{"compound": "Ti2Cr2AgCuS8", "space_group": "No. 44", "system": "+3% uniaxial strain along [100], other dimensions held", "method": "DFT (r2SCAN)", "maximum atom-resolved spin moment [μ_B]": 3.020, "strain energy [meV/atom]": 6.910, "σ (uniaxial, tension positive) [GPa]": 4.144}
{"compound": "VSi", "space_group": "Cmmm", "method": "SCAN", "average DOS within approximately ±0.2 eV of the Fermi level [states/eV per atom]": 0.652}
{"compound": "Zn2CrAs2O9", "space_group": "P1", "method": "PBE+U", "V/N [A^3/atom]": 14.7}
{"compound": "Mo2Ti", "space_group": "No. 69", "system": "+1.5% biaxial strain in the (010) plane", "method": "DFT (PBE)", "average DOS within approximately ±0.2 eV of the Fermi level [states/eV per atom]": 1.069, "mean Fermi speed [10⁵ m/s]": 4.495, "strain energy [meV/atom]": 6.872, "avg. in-plane stress (+ = tension) [GPa]": 4.378}
{"compound": "Al2GaScN4", "space_group": "No. 6", "method": "DFT (r2SCAN)", "lowest zone-center optical phonon frequency (negative if imaginary) [cm-1]": 152.9, "average high-frequency dielectric constant": 5.112, "orientationally averaged refractive index in the long-wavelength limit": 2.261}
{"compound": "Li8SnO6", "space_group": "P63cm", "method": "DFT (PBEsol)", "remark": "without LO-TO splitting", "maximum zone-center phonon frequency (no LO-TO splitting) [cm-1]": 699}
{"compound": "tausonite (TiSrO3)", "system": "+3% uniaxial strain along [001]", "method": "rigid-ion Morse (force field)", "V/N [A^3/atom]": 12.2, "experimental value": "unstrained TiSrO3 (Pm-3m): volume = 11.85 Å³/atom (diffraction)"}
{"compound": "HgZnSSe", "space_group": "No. 160", "system": "+2% uniaxial strain along [11-20], other dimensions held", "method": "HSE06@PBE", "calculated band gap E_g [eV]": 1.14}
{"compound": "Sb2SSeI2", "system": "free-standing 2D crystal, +1.5% biaxial strain in its plane", "method": "PBEsol+D3(BJ)", "calculated min. direct gap [eV]": 1.613}
{"compound": "hexagonal GaN", "system": "+3% biaxial strain in the (0001) plane", "method": "HSE06@PBE", "calculated min. direct gap [eV]": 2.477, "experimental value": "unstrained GaN (wurtzite, P63mc): band gap = 3.4 eV (at Γ)"}
{"compound": "CdS", "space_group": "P63mc", "system": "on the lattice of CdSe", "method": "DFT (r2SCAN)", "Voigt–Reuss–Hill shear modulus [GPa]": 19.19, "VRH-averaged elastic modulus E [GPa]": 48.08, "stiffness matrix element C11 [GPa]": 59.61, "stiffness matrix element C12 [GPa]": 21.76, "stiffness matrix element C13 [GPa]": 16.02, "experimental value": "unstrained CdS (P63mc): Young's modulus = 41 GPa (polycrystal, 298 K), C11 = 90.7 GPa, C13 = 51 GPa; unstrained CdS (hexagonal, P63mc): shear modulus = 15 GPa (polycrystal, 293 K), C12 = 58.1 GPa (single crystal)"}
{"compound": "TiZrPb2O6", "space_group": "No. 38", "system": "+2.25% biaxial strain in the (001) plane", "method": "SevenNet-0 (machine-learned potential)", "strain energy [meV/atom]": 5.112, "avg. in-plane stress (+ = tension) [GPa]": 2.743}
{"compound": "zinc blende GaAs", "space_group": "No. 216", "system": "+3% biaxial strain in the (001) plane", "method": "optB88-vdW", "strain energy [meV/atom]": 12.23, "avg. in-plane stress (+ = tension) [GPa]": 2.754}
{"compound": "CoNaO2", "space_group": "No. 12", "system": "on the lattice of NaFeO2", "method": "hybrid DFT (HSE06)", "calculated band gap E_g [eV]": 3.63}
{"compound": "PbMgSSe", "space_group": "P3m1", "method": "DFT-LDA", "conduction-band effective mass [mₑ]": 0.25}
{"compound": "Zr2Nb2MoC5", "space_group": "R-3m", "system": "+3% biaxial strain in the (11-20) plane", "method": "MACE-MPA-0 (machine-learned potential)", "V/N [A^3/atom]": 12.4}